First-principles data

With r²SCAN, we obtain for Mg2ScSn3 [Cmmm] an a-axis length of 4.511 Å, a unit-cell edge length b of 14.45 Å, a c lattice constant of 4.220 Å, a D_calc of 5.429 g/cm³, an average nearest-neighbour interatomic distance of 3.089 Å and a shortest interatomic distance of 3.089 Å.
With PBEsol, we obtain for VNbW2O10 [P4mm] (remark: doubtful: the moment doesn't fit the electron count, so bands are partly filled on this k-mesh) a density of states within about 0.4 eV of the Fermi energy of 0.258 states/eV per atom, a spin polarization near EF of -3.91 % and a maximum site-projected spin moment of 0.534 Bohr magnetons.
Calculations on Zr substituting for Ti in TiWNiCu [P4mm] (25% Zr) with PBEsol (remark: doubtful: the average over energy may be far from the value at the Fermi level itself, and can even change the other way) yield a density of states within about 0.4 eV of the Fermi energy of 0.886 states/eV per atom.
Calculations on a Zn atom occupying a Hg lattice site (9-fold site) in CsHg [P1̄, #2] (sublattice concentration 1/16) with PBEsol yield a density of states within about 0.4 eV of the Fermi energy of 0.703 states/eV per atom.
With PBEsol, we obtain for a neutral vacant Fe site in BaFe₂Al₉ [P6/mmm, #191] (24-atom host supercell) a density of states within about 0.4 eV of the Fermi energy of 0.421 states/eV per atom.
With r²SCAN, we obtain for a neutral vacant Cu site (site 1 of 3) in eta2-AlCu [C2/m, #12] (supercell of 30 atoms, under aluminum-rich conditions) a formation energy of 0.7 eV.
Calculations on neutral antisite Al on the Hf sublattice in HfTaAl₄ [F4̄3m, #216] (48-atom host supercell) with r²SCAN yield a density of states within about 0.4 eV of the Fermi energy of 0.419 states/eV per atom.
Calculations on the (100) surface of ScRhPtIn [I-4m2] (6.4 Å film) with HSE06 (remark: doubtful: it includes the strain energy of another functional's geometry) yield a surface energy per unit area of 1.6 J/m².
With r2SCAN+D3(BJ), we obtain for a Re atom occupying a Ta lattice site in tantalum pentoxide (Ta₂O₅) [Cmmm, #65] (sublattice concentration 1/8) (remark: doubtful: differences from other cells or methods may come from unequal k-meshes, smearings or other settings) a maximum site-projected spin moment of 0.962 Bohr magnetons.
Calculations on neutral antisite Sn on the S sublattice (site 1 of 2) in Cu₂CdSnS₃Se [Cm, #8] (32-atom host supercell) with HSE06 yield a calculated maximum gap around the Fermi energy of 0.295 eV and a calculated E_LUMO − E_HOMO of 0.295 eV.
Calculations on Li substituting for Au in Sr2Au [I4/mcm] (1 in 8) with HSE06 (remark: doubtful: it includes the strain energy of another functional's geometry) yield a substitution energy E_sub of 1.5 eV.
With PBEsol, we obtain for the (001) surface of dibarium silicide (Ba₂Si) [Pnma, #62] (5.0 Å thick layer) a calculated band-gap energy of 0.0 eV.
With PBEsol+SOC, we obtain for Ti substituting for Al (next to 1 Cl) in Al2Te2ClI [Cm] (1 in 12) a total spin moment per cell of 1.001 Bohr magnetons, a maximum site-projected spin moment of 0.859 Bohr magnetons and a magnitude of the largest atomic orbital magnetic moment of 0.007 Bohr magnetons.
With optB88-vdW, we obtain for BaScB2O6 [R-3] a density of states within about 0.4 eV of the Fermi energy of 0.470 states/eV per atom.
Calculations on WIr₂Al₈ [Immm, #71] with MACE-MPA-0 (machine-learned potential) (remark: without LO-TO splitting) yield an ω_max(Γ) of 378 cm-1.
With TM, we obtain for a neutral B interstitial in LaHfP₂ [R3̄m, #166] (28-atom host supercell, chemical potentials taken from the elemental phases) (remark: doubtful: it includes the strain energy of another functional's geometry) a formation energy of 1.5 eV.
With r2SCAN+SOC, we obtain for a Ga atom occupying an Au lattice site (next to 4 In and 4 Sb) in Au₃In₃BiSb₂ [P3m1, #156] (sublattice concentration 1/12) (remark: doubtful) a density of states within about 0.4 eV of the Fermi energy of 0.360 states/eV per atom.
Calculations on a Cl atom occupying a S lattice site in NbMo₃SSe₇ [P3m1, #156] (sublattice concentration 1/4) with HSE06 yield a density of states within about 0.4 eV of the Fermi energy of 0.204 states/eV per atom.
In experiments on MoPt2Si3 (Pmc21), a = 3.484, b = 9.151, c = 5.482 Å (293 K, diffraction, on the paper's own axes). With r²SCAN, we obtain for MoPt2Si3 [Pmc21] an a-axis length of 3.486 Å, a unit-cell edge length b of 9.204 Å and a c lattice constant of 5.503 Å.
Calculations on a CrRh₃(311) slab [Pm3̄m, #221] (4.5 Å thick layer) with PBEsol+SOC yield an electron work function of 5.0 eV.
Calculations on Sb substituting for Si (next to 3 Ge and 1 Si) in SiGe [Amm2] (under +1.5% of biaxial strain in the (10-10) plane, 25% Sb) with PBEsol yield an a-axis length of 13.06 Å, a unit-cell edge length b of 3.981 Å, a c lattice constant of 7.037 Å, an avg. dopant–NN distance (4 neighbors) of 2.603 Å and a volume change per atom of 4.331 %.
Calculations on Na substituting for Sr in SrAg5 [F-43m] (1 in 4) with HSE06 yield a density of states within about 0.4 eV of the Fermi energy of 0.270 states/eV per atom.
With HSE06, we obtain for a neutral Li interstitial in Zn5Se2Te3 [Imm2] (30-atom cell) a calculated maximum gap around the Fermi energy of 1.847 eV and a calculated E_LUMO − E_HOMO of 0.000 eV.
Calculations on an ordered ZnS₀.₇₅Te₀.₂₅(112̄0) slab [R3m, #160] (9.8 Å thick layer) with MACE-MPA-0 (machine-learned potential) yield a surface energy per unit area of 0.2 J/m².